monoclinic ordered Sn$_{0.5}$Ge$_{0.5}$ in C2/m ((010) in-plane biaxial strain of +1.5%) was studied in GGA-PBEsol (remark: without LO-TO splitting), where its highest optical phonon frequency at Γ equals 159 1/cm.
tetragonal Pt$_2$SrAs$_2$ in P4/nmm was studied in GGA-PBE (remark: doubtful: it includes the strain energy of another functional's geometry), where its formation energy per atom equals -0.73 eV per atom.
WC-type MoN was studied in WC, where its density of electronic states g(E) within roughly 0.2 eV on either side of the Fermi level equals 0.556 states/eV per atom and its Fermi-surface average of v$_F$ equals 6.171 10⁵ m/s.
Within GGA-PBEsol, β′-CdAg is found to have a volume per atom of 18.2 A^3/atom. When it is measured, the volume is 18.46 Å³/atom (diffraction).